| crystal | symmetry | case | lab value | method | remark | result |
|---|---|---|---|---|---|---|
| RbNaPb2As2 | Cm | - | - | HSE06 | - | cell volume per atom 32.3 A^3/atom |
| 3R-InSe | - | free-standing 2D crystal, 2 layers | bulk InSe (rhombohedral, R3m): smallest direct gap = 1.35 eV | r2SCAN+D4 | - | calculated Eg (direct) 1.520 eV |
| BeZn3Te4 | P3m1 | Ag substituting for Be, 1 in 4 | - | HSE06 | doubtful: it includes the strain energy of another functional's geometry | substitution energy E_sub 1.11 eV |
| ordered In0.5Ga0.5P | P1 | Zn-for-Ga substitution (site 2 of 2), 1 in 8 | undoped In0.5Ga0.5P (alloy, F-43m): band gap = 1.9 eV (298 K, direct, random alloy (disordered Ga/In)) | HSE06 | - | calculated largest spacing between adjacent energy levels near the Fermi level 1.817 eV; calculated gap between the highest occupied and lowest unoccupied levels 0.000 eV |
| Fe2Pt2PdNi2 | C2/m | (100) surface, 8.1 Å film | - | r2SCAN+rVV10 | - | DOS within ~0.2 eV of EF 0.730 states/eV per atom; spin polarization near the Fermi level -62.55 %; largest local spin magnetic moment μ_spin 3.299 Bohr magnetons |
| SnSi11 | Pm | neutral Si vacancy (site 8 of 11), 24-atom cell | - | HSE06 | doubtful | net magnetic moment of the simulation cell (spin only) 0.250 Bohr magnetons; largest local spin magnetic moment μ_spin 0.037 Bohr magnetons |
| CsSc3Cu2Te6 | C2/m | neutral Sc on the Te site (next to 3 Cu and 2 Sc), 36-atom cell | - | HSE12s | doubtful | calculated largest spacing between adjacent energy levels near the Fermi level 0.328 eV; net magnetic moment of the simulation cell (spin only) 3 Bohr magnetons |
| GeSe | R-3m | free-standing 2D crystal, 2 layers | - | r2SCAN+rVV10 | doubtful | effective mass of electrons 0.28 mₑ |
| Pd4As(001) surface | P-421c | 5.7 Å film | - | PET-OMat-S (machine-learned potential) | - | γ_surf 1.30 J m⁻² |
| Ni2SnAs | Pmmn | - | - | r²SCAN | - | cell volume per atom 15.4 A^3/atom |
| ScHfIrPd(110) surface | F-43m | 11.5 Å film | - | r2SCAN+SOC | - | DOS within ~0.2 eV of EF 0.559 states/eV per atom |
| Mg4Pd5Bi(110) surface | P4/mmm | 9.1 Å film | - | MACE-MPA-0 (machine-learned potential) | - | γ_surf 0.86 J m⁻² |
| SrS3(100) surface | Aea2 | 10.1 Å film | - | optB88-vdW | - | IP 4.73 eV |
| MoTe2 | P-6m2 | - | MoTe2 (2H, P63/mmc): band gap = 1.0 eV | HSE06 | - | calculated band gap Eg 1.27 eV |
| Li2PtBr6 | P-31m | - | - | rVV10 | - | harmonic average of the effective mass of holes over crystal directions 1.651 mₑ; Hill shear modulus 6.15 GPa; E_VRH 16.48 GPa; second-order elastic constant C11 42.39 GPa; second-order elastic constant C12 11.80 GPa |
| C54 TiSi2 | Fddd | (110) surface, 6.2 Å film | - | r²SCAN | - | mean nearest-neighbour distance 2.388 Å; slab thickness between the outermost nuclei 5.535 Å; closest atom–atom distance 2.341 Å |